Computed values

According to DFT-r2SCAN, monoclinic Rb3Ba2PaS6 in C2/m, no. 12 has a r2SCAN band gap without spin-orbit coupling of 2.32 eV.
At the DFT-r2SCAN level, Fr2PoBr6 in Fm-3m shows a r2SCAN band gap without spin-orbit coupling of 2.80 eV.
At the DFT-r2SCAN level, orthorhombic Ag3NbF8 in C222, no. 21 shows a r2SCAN band gap without spin-orbit coupling of 1.74 eV.
According to DFT-r2SCAN, cryolite-type Na3ScCl6 has a r2SCAN band gap without spin-orbit coupling of 4.48 eV.
According to DFT-r2SCAN, monoclinic CaAl2TiO6 in C2/c, no. 15 has a r2SCAN band gap without spin-orbit coupling of 4.29 eV.
At the DFT-r2SCAN level, triclinic C5H12Cl2N4OZn in P-1, no. 2 shows a r2SCAN band gap without spin-orbit coupling of 4.74 eV.
According to DFT-r2SCAN, Cs3Au2Br in Immm has a r2SCAN band gap without spin-orbit coupling of 2.93 eV.
According to DFT-r2SCAN, hexagonal ordered WTe0.5S1.5 in P-6m2, no. 187 has a r2SCAN band gap without spin-orbit coupling of 0.08 eV.
At the DFT-r2SCAN level, cubic Na6O(AsO4)Cl in F-43m, no. 216 shows a r2SCAN band gap without spin-orbit coupling of 2.64 eV.
At the DFT-r2SCAN level, triclinic Li2Ca2Si5O13 in P-1, no. 2 shows a r2SCAN band gap without spin-orbit coupling of 5.58 eV.
According to DFT-r2SCAN, monoclinic C6H10N4O6 in C2/c, no. 15 has a r2SCAN band gap without spin-orbit coupling of 4.08 eV.
According to DFT-r2SCAN, tetragonal Cu2AlBS4 in I-4, no. 82 has a r2SCAN band gap without spin-orbit coupling of 2.15 eV.
At the DFT-r2SCAN level, triclinic C13H10BrNO2 in P-1, no. 2 shows a r2SCAN band gap without spin-orbit coupling of 2.30 eV.
At the DFT-r2SCAN level, tetragonal CsSrHF2 in P4/mmm, no. 123 shows a r2SCAN band gap without spin-orbit coupling of 4.42 eV.
At the DFT-r2SCAN level, rhombohedral Sr4N2HI in R-3m, no. 166 shows a r2SCAN band gap without spin-orbit coupling of 2.28 eV.
At the DFT-r2SCAN level, monoclinic Nb2OF8 in P2/c, no. 13 shows a r2SCAN band gap without spin-orbit coupling of 5.13 eV.
According to DFT-r2SCAN, orthorhombic Cs2Cd3SiAs4 in C222, no. 21 has a r2SCAN band gap without spin-orbit coupling of 0.66 eV.
At the DFT-r2SCAN level, CsSrNbSe4 in P21/m shows a r2SCAN band gap without spin-orbit coupling of 1.97 eV.
At the DFT-r2SCAN level, triclinic C6H17Cl2N3O5Pt in P-1, no. 2 shows a r2SCAN band gap without spin-orbit coupling of 2.94 eV.
According to DFT-r2SCAN, triclinic C18H16Cl2N2O2 in P-1, no. 2 has a r2SCAN band gap without spin-orbit coupling of 4.06 eV.
According to DFT-r2SCAN, triclinic C10H26O6P2Sn in P-1, no. 2 has a r2SCAN band gap without spin-orbit coupling of 5.95 eV.
In experiments on KLuS2 (R-3m), the optical gap is 4.03 eV (at room temperature, by photoluminescence excitation, on Eu-doped single-crystalline platelets). According to DFT-r2SCAN, hexagonal potassium lutetium sulfide in P63/mmc, no. 194 has a r2SCAN band gap without spin-orbit coupling of 2.70 eV.
According to DFT-r2SCAN, monoclinic Cs2SiH4F2 in C2/m, no. 12 has a r2SCAN band gap without spin-orbit coupling of 3.89 eV.
At the DFT-r2SCAN level, NaPb2LaCl8 in P2/m shows a r2SCAN band gap without spin-orbit coupling of 4.01 eV.